MACE-MPA-0+D3(BJ) (machine-learned potential) predicts that Cs1 Li1 O4 Se1 (F-43m) (remark: without LO-TO splitting) has a highest optical phonon frequency at Γ of 854 cm^-1. HSE12s predicts that Ba1 Si1 Zn3 (R3m) has a cell volume per atom of 23.9 Å³/atom. SevenNet-0 (machine-learned potential) gives CaMgO2 (calcium magnesium oxide) (P3121) a cell volume per atom of 14.3 Å³/atom. PBEsol gives Ag1 Pt5 (P4/mmm) a D(E) averaged from about 0.2 eV below to about 0.2 eV above E_F of 1.423 states/eV per atom, a direction-averaged Drude plasma frequency of 6.072 eV, an unscreened plasma energy in the basal plane of 6.686 eV, a Drude plasma energy ħω_p along the c axis of 4.606 eV, a (ρλ)_avg over directions of 5.916 10⁻¹⁶ Ω m² and a ρ_0λ within the basal plane of 4.783 10⁻¹⁶ Ω m². In experiments on unstrained SiC (3-layer polytype, F-43m), the highest zone-centre phonon is 795 cm⁻¹ (Raman). HSE06 predicts that 27R-SiC (R3m) (+1.5% uniaxial strain along [1-100]) (remark: without LO-TO splitting) has a highest optical phonon frequency at Γ of 973 cm^-1. LDA predicts that Al2 Cu1 Ir1 (Cmme) has a D(E) averaged from about 0.2 eV below to about 0.2 eV above E_F of 0.082 states/eV per atom. SCAN+rVV10 predicts that double perovskite Ba2ScNbO6 (Fm-3m) (under an applied pressure of 4 GPa) has a cell volume per atom of 13.6 Å³/atom. LDA gives AlPS2Te2 (P1) an electron effective mass m* of 0.78 mₑ. r2SCAN+D3(BJ) predicts that S2 Sn1 Te2 V1 (P3m1) has a cell volume per atom of 24.7 Å³/atom. PBEsol predicts that Br1 Cl1 Cs2 I2 Mg1 (Immm) has a static dielectric constant κ of 7.9. In the lab, HfO2 (P21/c) at ambient pressure shows a highest zone-centre phonon of 773 cm⁻¹ (Raman scattering). PBEsol predicts that HfO2 (Pca21) (at 2.5 GPa) (remark: without LO-TO splitting) has a highest optical phonon frequency at Γ of 745 cm^-1. vdW-DF2 predicts that Ga4 Pt1 Zn3 (P4/mmm) (remark: doubtful: it relaxed to a cell whose proportions differ from the given one's by over 8%) has a D(E) averaged from about 0.2 eV below to about 0.2 eV above E_F of 0.470 states/eV per atom. Measurements on unstrained Cu2 O2 Sr1 (I41/amd) find a band gap of 3.34 eV (polycrystal, spectroscopic ellipsometry). HSE03 predicts that Cu2 O2 Sr1 (I41/amd) (+2% uniaxial deformation along [001], cell otherwise fixed) has a computed direct gap E_g,dir of 3.012 eV. PBEsol predicts that kesterite Cu2ZnGeS4 (I-4) (-3% biaxial strain in the (110) plane) (remark: without LO-TO splitting) has a highest optical phonon frequency at Γ of 385 cm^-1. r2SCAN gives TiFeNiSi2 (I-4m2) a formation enthalpy of -0.46 eV/atom. PET-OMAD-S (machine-learned potential) gives Hg2 Mg1 Te4 Zn1 (R3m) a C44 of 10.17 GPa, a Poisson's ratio ν_H in the Hill approximation of 0.364, a polycrystalline P-wave velocity of 2.989 km/s, a polycrystalline shear wave velocity of 1.380 km/s and a Debye temperature from elastic wave velocities of 144.9 K. PBEsol gives ScMoN3 (Cmcm) an incompressibility of 168 GPa. r2SCAN gives Au1 In1 S2 (P-4m2) a formation enthalpy of -0.40 eV/atom. PBEsol gives SrSnH6 (Fm-3m) a C44 of 4.01 GPa and a Poisson's ratio ν_H in the Hill approximation of 0.318. PBEsol gives Mo1 Pt2 (Immm) (biaxially strained by +1.6% in the (100) plane) a frequency of the lowest Γ-point optical mode (negative values denote imaginary frequencies) of 104.1 cm^-1. r2SCAN+rVV10 gives Fe2 Ga2 S5 (P-3m1) (+2.4% [11-20] uniaxial strain) (remark: not the ground state) an average strain perpendicular to the loading direction of -0.576 %. PBEsol gives Nb1 S6 Ta2 W1 (R3) a formation enthalpy of -0.92 eV/atom. When CaV2O6 (C2/m) is measured, the formation enthalpy is -2329 kJ/mol (298 K, Kubaschewski's thermochemical tables). PBEsol predicts that CaV2O6 (calcium metavanadate) (C2/m) has a formation enthalpy of -2.66 eV/atom. HISS+SOC predicts that Cs1 Na1 O4 Os1 (I-4) (remark: without LO-TO splitting) has a highest optical phonon frequency at Γ of 960 cm^-1. SG4 predicts that La2 P1 Te1 (R-3m) has a computed band gap of 0.00 eV. In experiments on Mg2GeO4 (spinel, Fd-3m), the optical gap is 5.1 eV (film, spectroscopic ellipsometry). HSE06 gives Mg2GeO4 (magnesium orthogermanate) (Cmc21) (with the lattice vectors of Mg2SiO4) a computed band gap of 6.09 eV. HSE12s gives Ga1 Si1 Sr1 Zn2 (I4mm) (+2.4% uniaxial deformation along [100], cell otherwise fixed) a D(E) averaged from about 0.2 eV below to about 0.2 eV above E_F of 0.212 states/eV per atom, an energy difference ΔE with respect to the unstrained lattice of 4.277 meV/atom and a uniaxial stress (+ tensile, − compressive) of 2.730 GPa. RPA@r2SCAN gives antiperovskite Y3AlC a formation enthalpy of -0.57 eV/atom. r2SCAN predicts that Ge1 Na2 S3 Se1 Zn1 (Cm) (remark: doubtful) has a hole conductivity effective mass (directional harmonic mean) of 1.044 mₑ. HSEsol gives LaSc3 (P-6m2) a computed band gap of 0.00 eV. r2SCAN gives C1 Sn3 (R-3m) a D(E) averaged from about 0.2 eV below to about 0.2 eV above E_F of 0.303 states/eV per atom. r2SCAN+rVV10 predicts that Au1 Ba1 Ir1 Ni1 (R3m) has a cell volume per atom of 22.6 Å³/atom.